First-principles data

According to optB88-vdW, AgCd2CCl (Pmm2) (ordered Pmm2 structure) (remark: doubtful: it includes the strain energy of another functional's geometry) has an energy relative to the P4mm ordering of 2.408 meV per atom.
At the DFT (PBE) level, GeZrO4 (R-3m) shows an electron effective mass m* of 0.45 m_0.
At the r²SCAN+D4 level, K4Br3Cl (Im-3m) (remark: without LO-TO splitting) shows a highest-frequency Γ mode without LO–TO splitting of 132 cm⁻¹.
At the PET-MAD-S 1.6 (machine-learned potential) level, Ga7AlSb8 (Pmm2) shows a bulk elastic modulus of 49 GPa.
At the DFT-LDA level, an atomically thin sheet of MoWTe4 (+1.5% equibiaxial in-plane strain) shows an ionization potential (IP) of 5.12 eV.
At the DFT-LDA level, orthorhombic tridymite (SiO2) (C222_1) (-1% [010] uniaxial strain) shows a computed energy band gap of 5.85 eV. Experimentally, unstrained SiO2 (amorphous) has a band gap of 8.9 eV (approximate).
According to PET-MAD-S 1.6 (machine-learned potential), GaAlN2 (Pmn2_1) has a bulk elastic modulus of 194 GPa.
According to HSE06 hybrid DFT, 3C-SiC (F-43m) has a computed direct band gap of 6.024 eV. Experiment gives it a smallest direct gap of 6.0 eV (3C, 298 K).
At the DFT (PBEsol) level, LiInSe2 (R-3m) shows an electron effective mass m* of 0.36 m_0.
According to DFT (PBEsol), CoNiSi2 (Pmn2_1) has a ρ of 6.222 g/cm³, a nearest-neighbor distance averaged over all atoms of 2.256 Å, a cell parameter a of 3.135 Å, a b-axis length of 5.170 Å, a c lattice constant of 5.725 Å and an avg. NN distance at the Si site (8 neighbors) of 2.386 Å.
At the SevenNet-l3i5+D3(BJ) (machine-learned potential) level, Al5P2As3 (R3m) shows a C44 of 29.62 GPa.
According to DFT-LDA, Sc3InN4 (R-3m) (-4.5% [0001] uniaxial strain) has a computed energy band gap of 0.56 eV.
According to revPBE+D3(BJ), Al2PSb (R-3m) (remark: doubtful) has a mean magnitude of the group velocity on the Fermi surface of 10.29 10⁵ m/s.
According to DFT (PBEsol), CuBeAs (P6_3/mmc) (remark: doubtful) has a frequency of the lowest Γ-point optical mode (negative values denote imaginary frequencies) of -162.0 cm⁻¹.
According to PBE+D3(BJ), ZnS (P6_422) has an atomic volume of 17.6 Å³/atom. Experiment gives ZnS (16-layer polytype, P63mc) a volume of 19.78 Å³/atom (diffraction).
At the PET-OMat-S (machine-learned potential) level, Hg2SSe (P3m1) (-1.2% biaxial strain parallel to (0001)) shows an E_strain of 2.121 meV per atom and an average in-plane stress (tensile positive) of -0.969 GPa.